Calculated properties

Formula	Symmetry	experimental value	Functional	Lattice parameter along the a axis [Å]	b-axis length [Å]	Length of lattice vector c [Å]
C	Fmmm, #69	a = 2.456, b = 4.254, c = 6.696 Å (diffraction, on the paper's own axes)	r²SCAN+rVV10	2.456	4.251	6.759